First-principles data

formula  space group  experimental value  theory  V/N [Å³ per atom]
molybdenum(VI) oxide  P6₃  MoO3 (Pnma): volume = 12.69 Å³/atom (diffraction)  r2SCAN+U  15.0
AlCo₄Fe₂Zn  P4/mmm  -  r2SCAN  11.4
CsGa₂Ge₂Rh₄  I4/mmm  -  r2SCAN+rVV10  19.5
C15 Fe₂Sc  -  volume = 14.53 Å³/atom (diffraction)  r2SCAN  14.5
Mg₄Pd₅Sb₄  R3m  -  r2SCAN+rVV10  19.4
HfZr2Ru2Pd2  I4/mmm  -  r2SCAN  17.1
Ba3Sr3RhSb2  P-62m  -  r2SCAN  38.0
ordered BSe₀.₅S₀.₅  R3m  -  HSEsol  15.5
FeW4(N2)2(N3)22Br  P1  -  r2SCAN+rVV10  14.5
Be4TiN4  P2/c  -  r2SCAN  7.9
K₂MoNb₂O₆  Amm2  -  r2SCAN  13.3
CuGe₂N₃  Cmc2₁  -  r2SCAN  11.2
Be₃MgTe₄  Pmn2₁  -  r2SCAN+rVV10  24.9
Ac₃AsS₃  R3c  -  r2SCAN  27.6
germanium selenide  Pnma  -  LDA  22.3
AsCaCs  P4/nmm  -  r2SCAN  37.1
OsRu  Pmma  -  PBEsol  13.6
L21 GaMnNi₂  -  -  r2SCAN  12.0
KY2CuS4  Cmcm  volume = 22.50 Å³/atom (diffraction)  r2SCAN  22.8
Be₂C₅Si₄  P4₂/nmc  -  r2SCAN  9.4
GaGeIr₂LiMg₃  P-3m1  -  r2SCAN+rVV10  16.8
SrCaBN2Cl  Pnma  -  r2SCAN  18.3
NbSiZr  Pnma  -  r2SCAN  18.1
AsHf₃Si₄Te  Amm2  -  r2SCAN  18.9